Simulation summary

PBE gives SnBiSbTe4 (space group I-4m2) a V/N of 35 A^3/atom.
PBE gives BaSnP<sub>2</sub>O<sub>8</sub> (space group No. 12) a shortest Sn nearest-neighbour distance of 2.030 Å and a largest Sn–ligand distance in the first coordination shell of 2.083 Å.
PBEsol predicts that LuIn2Ge (space group P4/mmm) has a C13 of 55.54 GPa, a C33 of 99.66 GPa, a C44 of 33.13 GPa, a Poisson's ratio ν<sub>H</sub> in the Hill approximation of 0.316, a longitudinal wave velocity of the polycrystalline aggregate of 3.507 km/s and a transverse acoustic velocity v<sub>T</sub> in polycrystalline form of 1.820 km/s.
LDA predicts that SnCd<sub>2</sub>SeTe<sub>2</sub> (space group No. 164) (lattice parameters set to SnGe<sub>2</sub>SeTe<sub>2</sub> values) has a density of states N(E) averaged over approximately E<sub>F</sub> ± 0.2 eV of 0.178 states/eV per atom.
PBE gives chalcopyrite CuAlSe<sub>2</sub> a lowest ω<sub>opt</sub>(Γ) (< 0 if imaginary) of 59.37 1/cm.
GFN1-xTB (tight binding) gives CSi<sub>5</sub> (space group No. 164) a V/N of 18 A^3/atom.
PBE predicts that Sr<sub>2</sub>TiSnO<sub>6</sub> (space group No. 38) has an orientationally averaged effective hole mass (harmonic average) of 1.214 m_e.
PET-OMat-S (machine-learned potential) gives V2CoNiSi2 (space group R3m) a C44 of 89.87 GPa, a Poisson's ratio ν<sub>H</sub> in the Hill approximation of 0.279, a longitudinal wave velocity of the polycrystalline aggregate of 7.309 km/s, a transverse acoustic velocity v<sub>T</sub> in polycrystalline form of 4.048 km/s and a Debye temperature Θ<sub>D</sub> from the average sound velocity of 565.4 K.
HSE06@PBE gives KGaCl<sub>2</sub>Br<sub>2</sub> (space group No. 12) a computed E<sub>g</sub> of 2.8 eV.
SevenNet-l3i5 (machine-learned potential) gives Hf3ZrN2 (space group Amm2) a Voigt–Reuss–Hill shear modulus of 57.36 GPa and a polycrystalline Young's modulus (Hill) of 155.2 GPa.
PET-OMAD-S (machine-learned potential) gives SnSiGeC (space group No. 160) an E<sub>form</sub> of 0.3 eV per atom.
PBE gives alpha-V<sub>2</sub>O<sub>5</sub> (space group No. 59) a computed smallest valence-to-conduction band gap at the same k-point of 2.129 eV. Experiment gives it a smallest direct gap of 2.3 eV (powder, diffuse reflectance).